Compound & Space group & experiment & Theory & Average volume per atom [A^3/atom] \\
\hline
PmNiSi3 & I4mm, no. 107 & - & r²SCAN & 16 \\
MnReF6 & R-3, no. 148 & - & r2SCAN+rVV10 & 13 \\
gallium monosulfide (GaS) & R-3m, no. 166 & GaS (P63/mmc): volume = 21.57 Å³/atom (diffraction) & r2SCAN+rVV10 & 22 \\
Rb2Ti4O9 & C2/m & - & r²SCAN & 14 \\
CaNb8O14 & Pbam, no. 55 & - & r²SCAN & 12 \\
terbium cobaltate (TbCoO3) & Pnma, no. 62 & volume = 10.42 Å³/atom (diffraction) & r2SCANh & 10 \\
BeCN2 & I-4m2, no. 119 & - & r²SCAN & 9 \\
TiRh4CdIn2 & I4/mmm, no. 139 & - & r²SCAN & 16 \\